First-principles data

* NaBe2AlSe4 [I-4]: HSE06 formation energy -0.94 eV per atom
* KOs2O6 [Fd-3m]: r2SCAN density 6.67 g/cm³, energy above competing phases 20 meV/atom, cohesive energy 5.11 eV/atom, states at Fermi level 0.25 per eV per atom
* HgCd4O5 [I4/m]: r2SCAN formation energy -1.05 eV per atom
* triclinic AlNiLi2O4 [P-1]: r²SCAN+U net magnetic moment 0.00 μB per atom
* CsAgCl2 [Cmcm]: r2SCAN volume 30.1 Å³ per atom [experiment: volume 29.84 Å³/atom (diffraction)]
* tetragonal MnCoK2F6 [P4/mmm]: r²SCAN+U computed band gap 3.20 eV
* monoclinic Mo3MgCa2O8 [C2/m]: r²SCAN+U density 4.68 g/cm³, energy above competing phases 53 meV/atom
* monoclinic MgSr2P2 [P2_1/c]: HSE06 computed band gap 2.42 eV
* MnFe2CoRh2 [P-3m1]: r2SCAN net magnetic moment 2.32 μB per atom
* tetragonal Cu3NaO4 [P4/mmm]: r2SCAN formation energy -0.90 eV per atom
* monoclinic OsNa5O6 [C2/m]: r²SCAN+rVV10 volume 11.6 Å³ per atom
* monoclinic barium metaborate [P2_1/c], start: r²SCAN: GW (G0W0@r²SCAN) computed band gap 8.46 eV [experiment: BaB2O4 (β, R3c): band gap 6.2 eV]
* LaFeH3 [Pm-3m]: r2SCAN largest atomic moment 1.82 μB, magnetisation 0.00 T, size of the spin polarisation at Fermi level 0.0 %, lead of parallel spins over the best other order -60.5 meV per magnetic atom
* tetragonal chromium(IV) fluoride [P4_2/mnm]: PBE density 2.60 g/cm³, energy above competing phases 6 meV/atom, cohesive energy 4.17 eV/atom [experiment: CrF4 (amorphous): density 2.89 g/cm³]
* cubic RuTlCs2F6 [Fm-3m]: r2SCAN formation energy -2.41 eV per atom
* orthorhombic BiLaO2Cl2 [Pmma]: PBEsol ΔSCF, scaled to measurement estimated energy of Ce³⁺'s lowest 4f-5d absorption 3.83 eV